First-principles data

| Crystal | Space group | Case | Method | Average volume per atom [Å³ per atom] | lab value |
|---|---|---|---|---|---|
| w-BN | P63mc, hexagonal | +1% [1-100] uniaxial strain | GFN1-xTB (tight binding) | 6.0 | unstrained BN (F-43m): volume 5.91 Å³/atom (diffraction) |